Simulation summary

CoPd (P3m1, #156), +2% equibiaxial strain in (11$\bar{2}$0) / RPBE / total magnetic moment per atom 1.07 μB/atom [experiment: unstrained CoPd (alloy, Fm-3m): saturation moment per atom = 1.165 μB (magnetic induction)]
LaFe$_3$Sn$_2$ (P6/mmm, #191), fixed LaRu$_3$Sn$_2$ cell / GGA-PBE / total magnetic moment per atom 1.06 μB/atom